Relaxed structures from a DFT study of ZnSe (F-43m) with In on 1.56% of the Zn sites (3.4×10²⁰ cm⁻³); periodic array of neutral dopants, at the undoped r2SCAN lattice

They can include metastable forms, forms that only their symmetry keeps from distorting, and reference structures, such as a clean host or a free molecule. Many lattices were held, and may come from another functional.

A doped cell at another concentration (1 In, 32 Se and 31 Zn atoms, net moment 0.9 μB), relaxed in r2SCAN on the undoped crystal's lattice:
64
Lattice="11.333 0 0 0 11.333 0 0 0 11.333" pbc="T T T"
Zn 5.666 0.001 0.001
Zn 8.453 2.88 0.007
Zn 0 5.667 0
Zn 5.667 5.666 0
Zn 2.884 8.449 0.007
In 0.005 11.327 0
Se 7.082 1.419 1.419
Se 4.273 4.274 1.429
Se 9.915 4.251 1.419
Se 1.418 7.082 1.418
Se 7.058 7.06 1.428
Se 4.251 9.915 1.418
Se 1.561 1.561 1.559
Se 9.772 9.772 1.56
Zn 5.668 2.836 2.836
Zn 2.835 5.668 2.837
Zn 8.496 5.665 2.836
Zn 5.664 8.497 2.837
Zn 8.452 0.007 2.881
Zn 11.327 2.881 2.881
Zn 0.007 8.451 2.882
Zn 2.881 11.327 2.881
Se 4.251 7.082 4.25
Se 4.273 1.428 4.274
Se 9.914 1.419 4.252
Se 1.427 4.274 4.275
Se 7.082 4.251 4.25
Se 9.905 7.059 4.274
Se 1.418 9.915 4.252
Se 7.059 9.906 4.274
Zn 0 0 5.667
Zn 5.666 0 5.667
Zn 2.836 2.836 5.669
Zn 8.496 2.837 5.665
Zn 0 5.667 5.668
Zn 5.667 5.667 5.667
Zn 2.836 8.497 5.662
Zn 8.496 8.497 5.668
Se 1.418 1.418 7.082
Se 7.059 1.428 7.06
Se 4.25 4.25 7.082
Se 9.905 4.273 7.06
Se 1.43 7.059 7.059
Se 7.083 7.083 7.082
Se 4.274 9.904 7.058
Se 9.915 9.915 7.081
Zn 2.883 0.007 8.449
Zn 11.326 8.45 8.449
Zn 5.665 2.837 8.497
Zn 0.006 2.881 8.452
Zn 2.836 5.663 8.497
Zn 8.496 5.669 8.497
Zn 5.67 8.497 8.496
Zn 8.452 11.327 8.452
Se 9.777 1.557 9.775
Se 1.563 9.77 9.77
Se 4.251 1.419 9.914
Se 1.418 4.252 9.914
Se 7.06 4.273 9.905
Se 4.275 7.058 9.903
Se 9.915 7.082 9.915
Se 7.081 9.915 9.915
Zn 2.882 2.883 11.325
Zn 8.45 8.451 11.326

A doped cell (1 In, 64 Se and 63 Zn atoms), relaxed in r2SCAN on the undoped crystal's lattice:
128
Lattice="0 11.333 11.333 11.333 0 11.333 11.333 11.333 0" pbc="T T T"
In 0 0 0
Se 4.267 4.267 1.426
Se 7.066 7.066 1.426
Se 1.522 1.522 1.522
Se 9.811 9.811 1.522
Se 4.267 1.426 4.267
Se 1.426 4.267 4.267
Se 7.082 4.251 4.251
Se 4.251 7.082 4.251
Se 9.907 7.066 4.267
Se 7.066 9.907 4.267
Se 12.751 9.915 4.255
Se 9.915 12.751 4.255
Zn 5.667 5.667 5.667
Zn 8.499 8.499 5.673
Zn 11.333 11.333 5.675
Zn 14.167 14.167 5.673
Se 7.066 1.426 7.066
Se 4.251 4.251 7.082
Se 9.907 4.267 7.066
Se 1.426 7.066 7.066
Se 7.082 7.082 7.082
Se 12.749 7.084 7.084
Se 4.267 9.907 7.066
Se 9.916 9.916 7.085
Se 15.582 9.917 7.084
Se 7.084 12.749 7.084
Se 12.75 12.75 7.085
Se 9.917 15.582 7.084
Zn 8.499 5.673 8.499
Zn 5.673 8.499 8.499
Zn 11.335 8.501 8.501
Zn 8.501 11.335 8.501
Zn 14.165 11.331 8.501
Zn 11.331 14.165 8.501
Zn 16.993 14.167 8.499
Zn 14.167 16.993 8.499
Se 9.811 1.522 9.811
Se 1.522 9.811 9.811
Se 7.066 4.267 9.907
Se 12.751 4.255 9.915
Se 4.267 7.066 9.907
Se 9.916 7.085 9.916
Se 15.582 7.084 9.917
Se 7.085 9.916 9.916
Se 12.749 9.917 9.917
Se 18.411 9.915 9.915
Se 9.917 12.749 9.917
Se 4.255 12.751 9.915
Se 15.581 12.75 9.916
Se 7.084 15.582 9.917
Se 12.75 15.581 9.916
Se 9.915 18.411 9.915
Zn 11.333 5.675 11.333
Zn 8.501 8.501 11.335
Zn 14.165 8.501 11.331
Zn 5.675 11.333 11.333
Zn 11.333 11.333 11.333
Zn 16.991 11.333 11.333
Zn 8.501 14.165 11.331
Zn 14.165 14.165 11.335
Zn 11.333 16.991 11.333
Zn 17 17 11.339
Zn 19.784 14.215 11.353
Zn 14.215 19.784 11.353
Se 7.084 7.084 12.749
Se 9.917 9.917 12.749
Se 12.749 12.749 12.749
Se 15.582 15.582 12.749
Se 9.915 4.255 12.751
Se 12.75 7.085 12.75
Se 4.255 9.915 12.751
Se 15.581 9.916 12.75
Se 7.085 12.75 12.75
Se 18.411 12.751 12.751
Se 9.916 15.581 12.75
Se 12.751 18.411 12.751
Zn 14.167 5.673 14.167
Zn 11.331 8.501 14.165
Zn 16.993 8.499 14.167
Zn 8.501 11.331 14.165
Zn 14.165 11.335 14.165
Zn 19.784 11.353 14.215
Zn 5.673 14.167 14.167
Zn 11.335 14.165 14.165
Zn 16.993 14.171 14.171
Zn 22.646 14.215 14.215
Zn 8.499 16.993 14.167
Zn 14.171 16.993 14.171
Zn 19.828 17.006 14.171
Zn 11.353 19.784 14.215
Zn 17.006 19.828 14.171
Zn 14.215 22.646 14.215
Se 9.917 7.084 15.582
Se 7.084 9.917 15.582
Se 12.75 9.916 15.581
Se 15.582 12.749 15.582
Se 9.916 12.75 15.581
Se 12.749 15.582 15.582
Se 18.416 15.583 15.583
Se 15.583 18.416 15.583
Zn 14.167 8.499 16.993
Zn 11.333 11.333 16.991
Zn 17 11.339 17
Zn 8.499 14.167 16.993
Zn 14.171 14.171 16.993
Zn 19.828 14.171 17.006
Zn 11.339 17 17
Zn 17 17 17
Zn 22.66 17 17
Zn 14.171 19.828 17.006
Zn 19.828 19.828 16.993
Zn 17 22.66 17
Se 9.915 9.915 18.411
Se 12.751 12.751 18.411
Se 15.583 15.583 18.416
Se 18.416 18.416 18.416
Zn 14.215 11.353 19.784
Zn 11.353 14.215 19.784
Zn 17.006 14.171 19.828
Zn 14.171 17.006 19.828
Zn 19.828 16.993 19.828
Zn 16.993 19.828 19.828
Zn 22.646 19.784 19.784
Zn 19.784 22.646 19.784
Zn 14.215 14.215 22.646
Zn 19.784 19.784 22.646
Zn 17 17 22.66
